strontium titanium oxide in P63/mmc / r2SCAN / calculated minimum direct energy gap: 2.243 eV; vs experimental value: SrTiO3 (Pm-3m): smallest direct gap = 3.85 eV (spectroscopic ellipsometry at room temperature)